{"formula": "CoCu₃", "sg": "P4/mmm", "xc": "PBEsol", "V/N [Å^3/atom]": 11}
{"formula": "B1 CdS", "xc": "LDA", "V/N [Å^3/atom]": 19, "experiment": "CdS (F-43m): volume = 24.81 Å³/atom (diffraction)"}